First-principles data

Calculations on HfIrAu in Cmcm with rev-vdW-DF2 yield a DOS within ~0.2 eV of EF of 0.453 states/eV per atom.
With rev-vdW-DF2, we obtain for TaW3S7Te in P3m1, #156 ([11-20] axis strained uniaxially by +3%) a mean atomic volume of 19.5 A^3/atom.
With PET-OMat-S+D3(BJ) (machine-learned potential), we obtain for BaFeSO6 in P312, #149 a lowest Γ-point phonon frequency excluding acoustic modes (imaginary reported as negative) of 96.25 cm^-1.
As measured, SiO2 (P3221) has a volume of 12.54 Å³/atom (diffraction). With DFT-PBEsol, we obtain for SiO2 in Pnma a mean atomic volume of 11.8 A^3/atom.
With r²SCAN+SOC, we obtain for AuHgGa2 in Cmcm, #63 (remark: doubtful: it includes the strain energy of another functional's geometry) a heat of formation of -0.04 eV/atom.
Calculations on TiCoCu4 in F-43m, #216 with DFT-PBEsol yield a mean atomic volume of 12.0 A^3/atom.
With vdW-DF-C09, we obtain for NiCoSi in P4/nmm, #129 (constrained to the RuCoSi lattice) a DOS within ~0.2 eV of EF of 1.117 states/eV per atom, a spin polarization near EF of -6.21 % and a maximum atom-resolved spin moment of 0.066 μB.
Calculations on Au3Pd in I4/mmm, #139 with EAM (force field) yield a G_VRH of 32.78 GPa, an E_VRH of 92.48 GPa, a C11 of 197.7 GPa, a C12 of 161.7 GPa, a C13 of 160.3 GPa and a C33 of 193.2 GPa.
Calculations on Cu6AlGe in P4/mmm, #123 with DFT-PBEsol yield a heat of formation of -0.11 eV/atom.
Calculations on Ti2FeCo in P4/mmm, #123 with DFT-PBEsol yield a calculated bandgap of 0.00 eV.
Calculations on TlInSn2Bi2 in Cm, #8 with TM (remark: doubtful: it includes the strain energy of another functional's geometry) yield an energy relative to the Pm ordering of -1.363 meV per atom.
With DFT-r2SCAN, we obtain for Ga2Al8P4Sb5As in C2, #5 (+1% (001) biaxial strain) a me* of 0.22 m₀.
With DFT-PBEsol, we obtain for InScPt2Ga2 in P-3m1, #164 a DOS within ~0.2 eV of EF of 0.452 states/eV per atom.
In experiments on C10H11NTe (P-1) at ambient pressure, the volume is 11.24 Å³/atom (294 K, diffraction). Calculations on C10H11NTe in P-1 (at 1 GPa) with r²SCAN+D3(BJ) yield a mean atomic volume of 9.7 A^3/atom.
Calculations on Pt5Cu7 in Cm, #8 (+3% (001) biaxial strain) with DFT-r2SCAN yield a lattice parameter a of 11.63 Å, a unit cell dimension b of 3.873 Å, a lattice parameter c of 8.135 Å, a calculated density of 14.68 g/cc, an average nearest-neighbour interatomic distance of 2.555 Å and a min. Pt–1NN distance of 2.539 Å.
In experiments on unstrained TiAl2 (Cmmm), the volume is 16.09 Å³/atom (diffraction). With DFT-PBEsol, we obtain for HfGa2-type TiAl2 (-0.75% (001) biaxial strain) a mean atomic volume of 15.4 A^3/atom.
Calculations on In2CF2 in R-3m, #166 with r²SCAN+D3(BJ) yield a calculated bandgap of 0.00 eV.
With PBEsol+DMFT, we obtain for MnRuSi in Cm, #8 (constrained to the MnFeSi lattice) a largest paramagnetic-state d-shell local moment at long times of 2.320 μB and a maximum short-time (τ = 0) d-shell moment of 2.738 μB.
With PET-OMat-S (machine-learned potential), we obtain for K3SeO4F in P-43m, #215 a mean atomic volume of 19.7 A^3/atom.
Calculations on YLiO2 in P63/mmc with RPA@r²SCAN yield a heat of formation of -3.11 eV/atom.
Calculations on C4H6O2 in P21/c with HSE06+D3 yield a mean atomic volume of 9.1 A^3/atom.
Experimentally, AuI (P42/ncm) has a volume of 32.48 Å³/atom (diffraction). Calculations on AuI in Cmcm, #63 with BEEF-vdW (remark: doubtful: it relaxed to a cell whose proportions differ from the given one's by over 8%) yield a mean atomic volume of 44.5 A^3/atom.
Calculations on Sr2Rh3Pt in R-3m, #166 (pressurized to 2.5 GPa) with DFT-PBEsol yield a mean atomic volume of 18.5 A^3/atom.
With SevenNet-l3i5 (machine-learned potential), we obtain for BaB2GeO6 in R-3, #148 a heat of formation of -2.37 eV/atom.
With DFT-PBEsol, we obtain for MgZn3SeTe3 in P3m1, #156 a lowest Γ-point phonon frequency excluding acoustic modes (imaginary reported as negative) of 31.39 cm^-1.
Calculations on C10H4N4S4 in P21/c, #14 (pressurized to 4 GPa) with rVV10 (remark: doubtful) yield a harmonic mean of the directional hole effective masses of 0.856 m₀.
Measurements on unstrained ZnS (phase not stated) find an electron mass of 0.28 m_e (300 K). With DFT-HSE06, we obtain for ZnS in P3m1, #156 (-1.6% (11-20) biaxial strain) a me* of 0.20 m₀.
Calculations on CuCoSnTe4 in Imma with PET-OMat-S (machine-learned potential) yield a G_VRH of 22.84 GPa, an E_VRH of 60.18 GPa, a Poisson's ratio (Voigt–Reuss–Hill average) of 0.317, a polycrystalline longitudinal elastic wave velocity vl of 3.563 km/s, a vt (polycrystal) of 1.843 km/s and a Debye temperature (elastic) of 206.0 K.
Calculations on MnCo3 in P63/mmc, #194 (constrained to the WCo3 lattice) with PBEsol+DMFT yield a largest paramagnetic-state d-shell local moment at long times of 2.429 μB and a maximum short-time (τ = 0) d-shell moment of 3.016 μB.
Calculations on In2Ga2STe5 in Cm, #8 with DFT-HSE06 yield a calculated minimum direct energy gap of 0.791 eV.
Calculations on PtCu3Al6 in P3m1, #156 (+1.2% (0001) biaxial strain) with DFT-r2SCAN yield a lattice parameter a of 4.206 Å, a lattice parameter c of 9.958 Å, a calculated density of 5.959 g/cc, an average nearest-neighbour interatomic distance of 2.463 Å, a min. Al–1NN distance of 2.413 Å and a longest Al bond length in the first coordination shell of 3.071 Å.
With DFT-HSE06, we obtain for Ta5CN4 in R-3m, #166 (pressurized to 1.5 GPa) a calculated bandgap of 0.00 eV.